DFT results

tetragonal GeHf2O8Si (I-4, tetragonal) by SevenNet-0 (machine-learned potential) → formation energy per atom -2.89 eV/atom
trigonal COPbSi (P3m1, trigonal) by rev-vdW-DF2 → formation energy per atom -0.47 eV/atom
BaPbO2 (P4/mmm) by PBEsol+D3(BJ) → formation energy per atom -1.84 eV/atom
hexagonal NiPtSi (P6_3/mmc, hexagonal) by SevenNet-l3i5 (machine-learned potential) → formation energy per atom -0.54 eV/atom
NiSi (P63/mmc), started as NiAs type by vdW-DF2 → formation energy per atom -0.18 eV/atom; vs experimental value: NiSi (Pnma): formation enthalpy = -20.6 kcal/mol (298 K)
rhombohedral nickel orthotellurate (R3, rhombohedral) by DFT (PBEsol) → formation energy per atom -0.89 eV/atom; vs experimental value: formation enthalpy = -1265 kJ/mol (powder, 298 K, transpiration vapour pressure)
tetragonal NbO4Zr (P-4m2, tetragonal) by DFT-LDA (remark: doubtful: it includes the strain energy of another functional's geometry) → formation energy per atom -3.33 eV/atom
trigonal In3PSb2 (P3m1, trigonal) by SevenNet-0 (machine-learned potential) → formation energy per atom -0.11 eV/atom
tetragonal Al2PSb (P-4m2, tetragonal) by PET-OMat-S (machine-learned potential) → formation energy per atom -0.32 eV/atom
molybdenum trioxide-II (P2_1/m, monoclinic) by DFT-LDA → formation energy per atom -2.08 eV/atom; vs experimental value: MoO3 (Pnma): formation enthalpy = -745.3 kJ/mol (298 K, Kubaschewski thermochemical tables)
monoclinic HgMgS2Se2Sn (C2, monoclinic) by PET-OMAD-S (machine-learned potential) → formation energy per atom -0.56 eV/atom
rhombohedral As3CdCsO6 (R3, rhombohedral) by r2SCAN+D3(BJ) (remark: doubtful: it includes the strain energy of another functional's geometry) → formation energy per atom -1.35 eV/atom
SnGeO2 (Imma) by r2SCAN+rVV10 → formation energy per atom -1.31 eV/atom
orthorhombic AlAsGaN (Pmm2, orthorhombic) by revPBE (remark: doubtful: it includes the strain energy of another functional's geometry) → formation energy per atom -0.25 eV/atom
trigonal Ag5Au4Sn3 (P3m1, trigonal) by DFT (PBEsol) → formation energy per atom -0.05 eV/atom
V4MoN5 (R-3m) by DFT (PBEsol) (remark: doubtful: it includes the strain energy of another functional's geometry) → formation energy per atom -1.21 eV/atom
tetragonal O6SnSr2Ta (P4/mmm, tetragonal) by RPBE (remark: doubtful: it includes the strain energy of another functional's geometry) → formation energy per atom -2.30 eV/atom
trigonal AlGa2NSb2 (P3m1, trigonal) by DFT (PBE) → formation energy per atom 0.09 eV/atom
orthorhombic Al2BGaP4 (Pmm2, orthorhombic) by MACE-MPA-0 (machine-learned potential) → formation energy per atom -0.34 eV/atom
tetragonal Ag2I6PbSn (P4/m, tetragonal) by DFT (PBEsol) → formation energy per atom -0.22 eV/atom
trigonal GaIn3S2Se2 (P3m1, trigonal) by PBE+D3(BJ) → formation energy per atom -0.53 eV/atom
orthorhombic BaLi4MgSi2 (Pmm2, orthorhombic) by MACE-MPA-0 (machine-learned potential) (remark: doubtful: it relaxed to a cell whose proportions differ from the given one's by over 8%) → formation energy per atom -0.19 eV/atom
orthorhombic C2FeV2 (Pnnm, orthorhombic) by DFT (PBE) → formation energy per atom -0.11 eV/atom
AsGaAl2N4 (Pm) by DFT (PBE) (remark: doubtful: it includes the strain energy of another functional's geometry) → formation energy per atom -0.58 eV/atom